r2SCAN meta-GGA run on trigonal Cr4Mn3S5SbSe3Zn2 (P31m) finished: formation energy = -0.68 eV per atom
DFT (PBEsol) run on TiWC2 (P4/mmm) finished: formation energy = -0.50 eV per atom
r2SCAN meta-GGA run on rhombohedral O3Sb2 (R-3c) finished: formation energy = -1.31 eV per atom [measured: Sb4O6 (solid I): formation enthalpy -1417.1 kJ/mol (298 K)]
r2SCAN meta-GGA run on tetragonal intermetallic YGa2 (I41/amd) finished: formation energy = -0.76 eV per atom [measured: YGa2 (P6/mmm): formation enthalpy -204.3 kJ/mol (powder, high-temperature direct synthesis calorimetry)]
r2SCAN meta-GGA run on tetragonal intermetallic Ta2Co (I4/mcm) finished: formation energy = -0.18 eV per atom
r2SCAN meta-GGA run on orthorhombic intermetallic ThAl (Cmcm) finished: formation energy = -0.36 eV per atom
r2SCAN meta-GGA run on hexagonal tungsten rhenium carbide (W2ReC3) (P-6m2) finished: formation energy = -0.07 eV per atom
r2SCAN meta-GGA run on orthorhombic tantalum carbide (Ta3C2) (Fddd) finished: formation energy = -0.66 eV per atom